DFT results

Fe3RhPt6 (space group #11) by r²SCAN → V/N 14 Å³/atom
Rb2Pd3US6 (space group #69) by r²SCAN → V/N 25 Å³/atom; vs experimental value: volume = 24.53 Å³/atom (100 K, diffraction)
BaCa4Rh (space group C2/c) by r²SCAN → V/N 40 Å³/atom
ordered Sr0.25Ca0.75Ag (space group #25) by r²SCAN → V/N 28 Å³/atom
La5MgAl3 (space group P63/mcm) by r²SCAN → V/N 30 Å³/atom
Ir2Al8Ge (space group #12) by r²SCAN → V/N 16 Å³/atom
VNiGa2 (space group #123) by r²SCAN → V/N 13 Å³/atom
Hf2V3Co (space group #166) by r²SCAN → V/N 15 Å³/atom